Computed values

Mg2 Mn2 Ti1 in I4/mmm, No. 139 was studied in PBEsol (remark: doubtful), where its minimum optical phonon frequency ω_min at the Γ point (imaginary modes negative) equals 136.3 cm-1.
Within r2SCAN, Mo3WO12 in Cm (+2.4% biaxial strain in the (001) plane, other dimensions held) is found to have a minimum optical phonon frequency ω_min at the Γ point (imaginary modes negative) of 71.61 cm-1, an average high-frequency dielectric constant of 4.744 and a direction-averaged n(0) of 2.178.
Ge1 Pb4 Se3 Te2 in R3m, No. 160 (cell parameters taken from Pb4SnSe3Te2) was studied in r2SCAN, where its minimum optical phonon frequency ω_min at the Γ point (imaginary modes negative) equals -84.92 cm-1.
Within PBEsol, Al2 As3 Ga1 in R3, No. 146 is found to have a minimum optical phonon frequency ω_min at the Γ point (imaginary modes negative) of 62.17 cm-1.
BiVO4 in I41/a (on the lattice of InVO4) was studied in MACE-MPA-0 (machine-learned potential), where its minimum optical phonon frequency ω_min at the Γ point (imaginary modes negative) equals 48.94 cm-1.
Cs2NaFeCl6 double perovskite (sheared by +2.25% between the [001] and [110] axes) was studied in HSE06, where its minimum optical phonon frequency ω_min at the Γ point (imaginary modes negative) equals 44.30 cm-1.
Within vdW-DF2, Ni3 Si2 Sr1 in P6/mmm, No. 191 is found to have a minimum optical phonon frequency ω_min at the Γ point (imaginary modes negative) of 65.44 cm-1.
Bi1 Br3 Sr3 in Pm-3m, No. 221 was studied in r2SCAN, where its minimum optical phonon frequency ω_min at the Γ point (imaginary modes negative) equals 38.98 cm-1.
Fe1 Mn1 Si8 in Cmmm, No. 65 was studied in SevenNet-0 (machine-learned potential), where its minimum optical phonon frequency ω_min at the Γ point (imaginary modes negative) equals -50.10 cm-1.
Cu2 Y1 Zn3 in Cmmm, No. 65 was studied in HSE06, where its minimum optical phonon frequency ω_min at the Γ point (imaginary modes negative) equals 64.64 cm-1.
Mn4 Sc1 Ti1 in F-43m, No. 216 was studied in PET-OMat-S (machine-learned potential), where its minimum optical phonon frequency ω_min at the Γ point (imaginary modes negative) equals 166.1 cm-1.
Li2 O1 in Fm-3m, No. 225 (+4.5% [001] uniaxial strain) was studied in PBEsol, where its minimum optical phonon frequency ω_min at the Γ point (imaginary modes negative) equals 409.8 cm-1, its average high-frequency dielectric constant equals 2.960, its direction-averaged n(0) equals 1.720 and its double refraction (ne − no) equals -0.005. In the lab, unstrained Li2 O1 (Fm-3m) shows an electronic permittivity of 2.68 (infrared reflectivity). In the lab, unstrained Li2 O1 (cubic, Fm-3m) shows a refractive index of 1.644 (at 589 nm, 298 K).
Within PET-MAD-S 1.6 (machine-learned potential), ordered Ta5Mo0.5W0.5 in C2/m, No. 12 (biaxially strained by -0.75% in the (001) plane) is found to have a minimum optical phonon frequency ω_min at the Γ point (imaginary modes negative) of 71.30 cm-1.
fluorite-type NiSi2 (biaxially strained by +0.75% in the (110) plane) was studied in r2SCAN, where its minimum optical phonon frequency ω_min at the Γ point (imaginary modes negative) equals 305.8 cm-1.
CdSiP2 in I-42d (+0.5% uniaxial strain along [100]) was studied in PBEsol, where its minimum optical phonon frequency ω_min at the Γ point (imaginary modes negative) equals 64.02 cm-1.
Within r2SCAN, Ni1 Si1 Y2 in Amm2, No. 38 (cell parameters taken from Y2IrSi) is found to have a minimum optical phonon frequency ω_min at the Γ point (imaginary modes negative) of 110.5 cm-1.